When SnMgO2 (#99) is calculated with r2SCAN+rVV10, the formation energy is -1.9 eV atom⁻¹.
When Ga3V3N8 (#6) (ε_[001] = +3%, uniaxial) is calculated with PET-OMat-S (machine-learned potential), the volume per atom is 13 Å³/atom.
When WMoTa2S8 (#156) (biaxial ε∥ = -0.5%, (0001) plane) is calculated with PBE+D3(BJ), the lattice parameter a is 3.211 Å, the c lattice constant is 24.08 Å, the volumetric mass density is 6.936 g/cm3, the mean nearest-neighbor separation is 2.431 Å, the shortest center-to-vertex distance in the S coordination polyhedron is 2.411 Å and the maximum distance from S to its first-shell neighbors is 2.448 Å.
When α-quartz SiO2 is calculated with HSE06@PBE, the calculated direct band gap is 7.834 eV. Experimentally, SiO2 (P42/mnm) has an optical gap of 8.75 eV (single crystal, 290 K, optical absorption threshold).
When RuFeAl2 (P4/mmm) (at 6 GPa) is calculated with r2SCAN, the average DOS within approximately ±0.2 eV of the Fermi level is 0.754 states/eV per atom, the Fermi velocity averaged over the Fermi surface is 3.732 10⁵ m/s, the spin polarization near EF is -51.61 % and the maximum site-projected spin moment is 1.895 μB.
We ran PBEsol on fluorite-type CoSi2 (#225) (biaxial ε∥ = -1%, (001) plane) and found that its average DOS within approximately ±0.2 eV of the Fermi level is 0.341 states/eV per atom, its Fermi velocity averaged over the Fermi surface is 7.482 10⁵ m/s, its ΔE vs. the undeformed cell is 1.781 meV atom⁻¹ and its average in-plane stress (tensile positive) is -2.292 GPa.
When a sheet of WS2 (-0.75% biaxial strain in its plane) is calculated with r2SCAN (remark: without LO-TO splitting), the highest optical phonon frequency at Γ is 440 1/cm.
We ran WC on Sr2HfSnO6 (#123) and found that its formation energy is -2.9 eV atom⁻¹.
We ran LDA on ordered Ge0.4Si0.6 (#8) (biaxial ε∥ = -2%, (010) plane) (remark: doubtful: the gap is so narrow that the bands may be crossed or inverted) and found that its calculated band gap is 0.1 eV.
We ran SevenNet-0 (machine-learned potential) on ScCu2InO4 (#10) (ε_[100] = -3%, uniaxial) and found that its ΔE vs. the undeformed cell is 4.668 meV atom⁻¹ and its σ (uniaxial, tension positive) is -3.589 GPa.
When In2GaAlSbAs3 (Pmm2) (-2% uniaxial strain along [010]) is calculated with PET-OMAD-S (machine-learned potential), the ΔE vs. the undeformed cell is 2.420 meV atom⁻¹ and the σ (uniaxial, tension positive) is -1.450 GPa.
When cubic CsCdBr3 is calculated with r2SCAN, the volumetric mass density is 4.713 g/cm3, the mean nearest-neighbor separation is 3.005 Å, the lattice parameter a is 5.549 Å and the avg. NN distance at the Cd site (6 neighbors) is 2.775 Å. In experiments on CsCdBr3 (Pm-3m), a = 5.33 Å (diffraction). In experiments on CsCdBr3 (hexagonal, P63/mmc), the density is 4.77 g/cm³.
We ran mBJ on PbSi2C3 (Imm2) (+2.4% uniaxial strain along [010]) and found that its harmonic mean of the directional hole effective masses is 0.869 mₑ.
When Al2O2Se (#139) is calculated with PBE, the average DOS within approximately ±0.2 eV of the Fermi level is 0.138 states/eV per atom.
When AgCo (#166) (lattice fixed to that of RhCo) is calculated with PBEsol, the average DOS within approximately ±0.2 eV of the Fermi level is 1.103 states/eV per atom, the Fermi velocity averaged over the Fermi surface is 3.272 10⁵ m/s, the spin polarization near EF is -74.12 % and the maximum site-projected spin moment is 1.686 μB.
When Hf2ZrO6 (#164) (pressurized to 5 GPa) is calculated with HSE06@PBE, the calculated direct band gap is 5.633 eV.
We ran PBE+D3(BJ) on InAuSb2 (#156) and found that its average DOS within approximately ±0.2 eV of the Fermi level is 0.534 states/eV per atom and its Fermi velocity averaged over the Fermi surface is 6.383 10⁵ m/s.
We ran PBEsol on GaVC2 (#186) (remark: doubtful) and found that its lattice parameter a is 3.260 Å and its c lattice constant is 10.35 Å.
When Hf2ZrTiO8 (#160) (pressurized to 8 GPa) is calculated with PBEsol, the electron effective mass m* is 2.13 mₑ.
We ran PBE on CoNiSi2 (#26) (biaxial ε∥ = +1.5%, (010) plane) and found that its lattice parameter a is 3.174 Å, its b-axis length is 5.754 Å, its c lattice constant is 5.325 Å, its volumetric mass density is 5.934 g/cm3, its mean nearest-neighbor separation is 2.289 Å and its shortest center-to-vertex distance in the Si coordination polyhedron is 2.275 Å.
When BaSnO2S (P4/mmm) (at 2 GPa) is calculated with PBE (remark: doubtful), the average DOS within approximately ±0.2 eV of the Fermi level is 0.084 states/eV per atom.
When Na2Mn2PAs (#99) is calculated with PBE, the magnetization M is 0.0 Bohr magnetons per atom.
We ran HSEsol on La4CdOS6 (#186) and found that its calculated direct band gap is 3.311 eV.
We ran rev-vdW-DF2 on vacancy-ordered double perovskite Rb2PtCl6 (Fm-3m) and found that its volume per atom is 27 Å³/atom. In experiments on Rb2PtCl6 (Fm-3m), the volume is 26.81 Å³/atom (diffraction).
When Sc3Al2GaN6 (#146) is calculated with PET-OMAD-S (machine-learned potential), the K0 is 159 GPa.
We ran r2SCAN on AuInTe2 (#156) (remark: doubtful: it includes the strain energy of another functional's geometry) and found that its formation energy is -0.3 eV atom⁻¹.
When CdInGaSe4 (#82) (biaxial ε∥ = -1.5%, (110) plane) is calculated with PBEsol, the electron effective mass m* is 0.10 mₑ.
We ran HSE06 on rhombohedral LaGaO3 (#167) (initialized in the R3c phase) and found that its calculated direct band gap is 5.220 eV. Experiment gives LaGaO3 (orthorhombic perovskite, Pnma) a band gap of 4.4 eV.
We ran HSE06 on YInN2 (#6) and found that its calculated band gap is 2.0 eV.
When rock-salt CaTe (#225) is calculated with HSE06@PBE, the calculated band gap is 2.3 eV. When it is measured, the optical gap is 4.1 eV.
We ran PBE+U on Cs3Gd2Br9 (R-3c) and found that its maximum site-projected spin moment is 6.860 μB.
When SnSi2CGe2 (#119) is calculated with rev-vdW-DF2 (remark: doubtful: it includes the strain energy of another functional's geometry), the formation energy is 0.4 eV atom⁻¹.